DFT results

| Crystal | Symmetry | Case | experimental value | Functional | Remark | Result |
|---|---|---|---|---|---|---|
| CrRu2ZnN | P4/mmm | - | - | SevenNet-0 (machine-learned potential) | without LO-TO splitting | highest zone-center phonon 464 cm-1 |
| As3Ga6P2Sb | Cm | +3% uniaxial strain along [001], other dimensions held | - | LC-ωPBE | - | onset of strong absorption (10 per μm) 6.020 eV; reflectance at 589 nm 19.48 %; refractive index at 589 nm 2.580; extinction coefficient at 589 nm 0.000; refractive index at 193 nm 4.055; extinction coefficient at 193 nm 0.517 |
| BiC3LuN6 | R3 | - | - | mTASK | - | onset of strong absorption (10 per μm) 4.253 eV; reflectance at 589 nm 11.61 %; refractive index at 589 nm 2.034; extinction coefficient at 589 nm 0.000; refractive index at 193 nm 1.782; extinction coefficient at 193 nm 0.985 |
| SrMnNiGe2 | C2 | - | - | PBEsol | - | density of states within about 0.4 eV of the Fermi level 0.659 states/eV per atom; spin polarisation near the Fermi level -11.40 %; largest spin moment on one atom 2.224 μB |
| TaP2 | P6/mmm | - | - | r²SCAN | - | formation energy 0.35 eV/atom |
| ClHMg | P63/mmc | +0.75% biaxial strain in the (11-20) plane | - | B3LYP | - | theoretical smallest direct gap 4.661 eV |
| ordered Cd0.75Hg0.25Se | Pmm2 | - | - | PBEsol | - | volume 28.3 Å³/atom |
| Ga4In3N7 | R3m | - | - | r²SCAN | - | volume 13.1 Å³/atom |
| LiO6Zr3 | Cm | - | - | r²SCAN | - | density 4.972 g/cm³; mean distance to the nearest neighbour 2.025 Å; lattice constant a 15.20 Å; lattice constant b 3.188 Å; lattice constant c 5.193 Å; β of the conventional cell 91.39 ° |
| epsilon-tantalum nitride | P-62m | +2% uniaxial strain along [1-100] | - | r²SCAN | - | energy relative to the unstrained cell 6.195 meV/atom; uniaxial stress, positive in tension 8.839 GPa |
| In3Ni4SbSn2 | P3m1 | -1.2% biaxial strain in the (0001) plane | - | r2SCAN-L | - | density of states within about 0.2 eV of the Fermi level 0.379 states/eV per atom |
| Au3Cr | P63/mmc | spins up-up-down-down | - | optB86b-vdW | - | density of states within about 0.4 eV of the Fermi level 0.489 states/eV per atom; largest spin moment on one atom 3.705 μB; energy relative to the parallel start -70.61 meV per Cr atom |
| GeSi2 | P3m1 | - | - | LDA | - | theoretical smallest direct gap 1.032 eV |
| Cu2Li2MoO4 | C2/m | - | - | PBEsol | - | formation energy -1.23 eV/atom |
| Cu4LuO8Y | I-4 | - | - | r²SCAN | - | magnetic moment 0.14 μB/atom |
| CoFeGaZr | F-43m | - | - | optPBE-vdW | without LO-TO splitting | highest zone-center phonon 235 cm-1 |
| As2NbSi2Ti | P4mm | - | - | HSEsol | - | bulk modulus 165 GPa |
| Cd4S2SeTe | P-4m2 | - | - | r²SCAN | - | formation energy -0.70 eV/atom |
| Co2Fe9Rh | P4/mmm | - | - | r²SCAN | - | volume 10.3 Å³/atom |
| Al5As2BNP3 | Pm | - | - | HSE06 | - | formation energy -0.50 eV/atom |
| CsMg4SbP2 | P4/mmm | - | - | HSE06 | - | volume 27.7 Å³/atom |
| F7KMn2 | Cmmm | - | - | PET-OMat-S (machine-learned potential) | without LO-TO splitting | highest zone-center phonon 558 cm-1 |
| HfSnSe2Te2 | Cm | on the lattice of HfTiSe2Te2 | - | r2SCAN+D3(BJ) | - | density of states within about 0.2 eV of the Fermi level 0.208 states/eV per atom; shear modulus (Hill average) 21.38 GPa; Young's modulus (Hill average) 55.60 GPa; Poisson's ratio (Hill average) 0.300 |
| InPbSb | P63mc | +1.5% biaxial strain in the (0001) plane | - | PET-OMAD-S (machine-learned potential) | - | volume 30.9 Å³/atom |
| PbHfSe3 | Pm-3m | - | - | MS2 | - | volume 27.3 Å³/atom |
| CuFeGa2Ir2Ti2 | P-4m2 | -1% biaxial strain in the (001) plane | - | AM05 | - | magnetic moment 0.04 μB/atom |
| Al3GaP2Sb2 | Cm | +1% biaxial strain in the (001) plane | - | PBEsol | - | theoretical band gap 0.27 eV |
| ditantalum boride | I4/mcm | +1.5% biaxial strain in the (001) plane | unstrained Ta2B (I4/mcm): volume = 13.56 Å³/atom (diffraction) | LDA | - | volume 13.4 Å³/atom |
| NiPdRu2Si2 | P4/mmm | - | - | r²SCAN | - | density 9.216 g/cm³; mean distance to the nearest neighbour 2.476 Å; lattice constant a 2.904 Å; lattice constant c 9.045 Å; mean distance from the Pd site to its 8 nearest neighbours 2.811 Å |
| Sr3Ca3HfO8 | C2/m | -2% uniaxial strain along [001] | - | r²SCAN | - | volume 15.8 Å³/atom |
| AuCuFe2O4 | P-6m2 | +2.4% biaxial strain in the (0001) plane | - | LAK | - | theoretical band gap 0.32 eV |
| BaKSb | F-43m | - | - | PET-MAD-S 1.6+D3(BJ) (machine-learned potential) | - | lowest optical phonon at the zone centre (negative if imaginary) 97.52 cm⁻¹ |